* W2MoPt [Pmmm, #47]: DFT (PBEsol) atomic volume 15.4 Å³/atom
* LiMnSb [P4/nmm, #129]: r2SCAN meta-GGA (remark: not the ground state; doubtful) atomic volume 23.5 Å³/atom
* palladium(II) selenite [P21/m, #11], -0.8% (001) biaxial strain: rVV10 atomic volume 15.4 Å³/atom [experimental value: unstrained PdSeO3 (P21/m): volume 15.14 Å³/atom (193 K, diffraction)]
* Ag3CuAl2 [P3m1, #156]: DFT (PBEsol) atomic volume 15.6 Å³/atom
* Pb2CdS3 [P-3m1]: r2SCAN meta-GGA atomic volume 24.4 Å³/atom
* CdAsS2Br [C2/m, #12]: PET-OMat-S+D3(BJ) (machine-learned potential) atomic volume 23.0 Å³/atom
* MgBeZn2Te4 [R3m, #160]: r2SCAN meta-GGA atomic volume 28.3 Å³/atom
* VNiSi [Imma, #74]: SevenNet-l3i5 (machine-learned potential) atomic volume 12.1 Å³/atom
* monoclinic tungstic oxide [P21/c, #14]: r2SCAN+rVV10 atomic volume 13.1 Å³/atom [experimental value: volume 13.24 Å³/atom (diffraction)]
* RbBaSbCl6 [P312]: r2SCAN+rVV10 atomic volume 35.6 Å³/atom
* RuIr3 [Fmmm]: r2SCAN meta-GGA atomic volume 14.0 Å³/atom
* LuAu2GaS4 [I-4, #82]: PET-MAD-S 1.6 (machine-learned potential) atomic volume 22.8 Å³/atom
* CuGa2AsS2 [I-4m2, #119], +1% uniaxial strain parallel to [100]: PBEsol+D3(BJ) atomic volume 19.6 Å³/atom
* CsRbK2BeAs2 [R3m, #160]: r2SCAN meta-GGA atomic volume 38.0 Å³/atom
* Ta3W2Ti [P3m1, #156]: EAM (force field) atomic volume 17.2 Å³/atom
* Ru3WO8 [Immm, #71]: r2SCAN meta-GGA atomic volume 10.7 Å³/atom